{"formula": "Sr2Cu2MgO2Se2", "sg": "#139", "case": "under 8 GPa pressure", "xc": "PET-OMat-S (machine-learned potential)", "volume per atom [Å^3/atom]": 16}
{"formula": "Sr2MnWO6", "sg": "#14", "observed": "ordered moment 4.54 μB (for Mn, 2.4 K, neutron powder diffraction)", "xc": "PBEsol0", "remark": "not the ground state", "maximum local spin moment [μB]": 4.395}
{"formula": "Bi3SbSeTe5", "sg": "#160", "xc": "r2SCAN+D3(BJ)", "conduction-band effective mass [m₀]": 0.15}
{"formula": "ScMnRh2", "sg": "#123", "xc": "PET-OMat-S (machine-learned potential)", "remark": "without LO-TO splitting", "highest phonon wavenumber at q = 0 (without LO–TO splitting) [cm^-1]": 250}
{"formula": "InSb", "sg": "#136", "observed": "InSb (F-43m): volume 34.12 Å³/atom (diffraction)", "xc": "DFT (LDA)", "volume per atom [Å^3/atom]": 36}
{"formula": "ZrNbC2", "sg": "#123", "case": "fixed TiNbC2 cell", "xc": "DFT (LDA)", "mean density of states in a window of roughly ±0.2 eV centred on EF [states/eV per atom]": 0.280, "avg. Fermi velocity vF [10⁵ m/s]": 7.175}
{"formula": "Rh2Co3", "sg": "#139", "xc": "DFT-PBEsol", "volume per atom [Å^3/atom]": 12}
{"formula": "Cu4Hg2SnGeS8", "sg": "#38", "xc": "DFT-PBEsol", "cell length a [angstrom]": 7.787, "cell parameter along the b axis [angstrom]": 7.784, "cell length c [angstrom]": 10.67, "density [g/cm^3]": 5.666, "average distance from each atom to its closest neighbor [angstrom]": 2.320}
{"formula": "In2Sc3Ga2As7", "sg": "I4mm", "xc": "DFT-PBEsol", "heat of formation [eV/atom]": -0.5}
{"formula": "Ca2MgCo2", "sg": "#71", "case": "fixed Ca2MgRh2 cell", "xc": "DFT-HSE06", "mean density of states in a window of roughly ±0.2 eV centred on EF [states/eV per atom]": 0.499, "spin polarization near EF [%]": -21.32, "maximum local spin moment [μB]": 1.910}
{"formula": "KAuCl4", "sg": "P21/c", "observed": "volume 27.61 Å³/atom (diffraction)", "xc": "DFT-PBEsol", "volume per atom [Å^3/atom]": 28}
{"formula": "MnCu3Te2Se2", "sg": "#35", "xc": "DFT-r2SCAN", "magnetic moment per atom [μ_B/atom]": 0.3}
{"formula": "CePtSi", "sg": "#109", "case": "under 3 GPa pressure", "xc": "DFT-PBEsol", "mean density of states in a window of roughly ±0.2 eV centred on EF [states/eV per atom]": 1.564}
{"formula": "ZrNi2In5", "sg": "#139", "case": "(001)-plane biaxial strain: +0.5%", "xc": "vdW-DF2", "volume per atom [Å^3/atom]": 21}
{"formula": "Ti2Pt3S3Se7", "sg": "#156", "xc": "r2SCAN+D3(BJ)", "volume per atom [Å^3/atom]": 21}
{"formula": "NiAg6", "sg": "#139", "xc": "DFT-PBEsol", "Debye temperature from elastic constants [K]": 256.7}
{"formula": "Hf3ZrFe4", "sg": "#123", "xc": "DFT (LDA)", "mean density of states in a window of roughly ±0.4 eV centred on EF [states/eV per atom]": 0.664}
{"formula": "PaAsTe", "sg": "P4/nmm", "xc": "DFT-PBEsol", "C33 [GPa]": 131.1, "C44 [GPa]": 45.47, "Poisson's ratio νH in the Hill approximation": 0.304, "vL (polycrystal) [km/s]": 3.841, "speed of sound (shear waves, polycrystal) [km/s]": 2.039, "Debye temperature from elastic constants [K]": 234.1}
{"formula": "Ni3In2", "sg": "#164", "xc": "r2SCAN+SOC", "mean density of states in a window of roughly ±0.2 eV centred on EF [states/eV per atom]": 0.788}
{"formula": "WIr2Co", "sg": "#38", "xc": "PBEsol+DMFT", "long-time d-shell moment in the paramagnet (maximum over sites) [μB]": 0.359, "largest instantaneous d-electron local moment [μB]": 1.508, "quasiparticle mass enhancement factor m*/mb": 1.362}
{"formula": "InAl2GaAs2P2", "sg": "Cm", "xc": "DFT-HSE06", "theoretical minimum direct energy gap [eV]": 1.689, "optical transition energy (median) [eV]": 5.133}
{"formula": "CoCu2", "sg": "P21/m", "xc": "DFT-PBEsol", "remark": "not the ground state", "volume per atom [Å^3/atom]": 11}
{"formula": "Fe7Ni2", "sg": "#162", "xc": "MEAM (force field)", "volume per atom [Å^3/atom]": 12}
{"formula": "Ni2CuAl5", "sg": "P2", "xc": "DFT-r2SCAN", "density [g/cm^3]": 4.989, "average distance from each atom to its closest neighbor [angstrom]": 2.517, "cell length a [angstrom]": 4.552, "cell parameter along the b axis [angstrom]": 5.201, "cell length c [angstrom]": 4.628, "β (conventional cell) [degrees]": 106.4}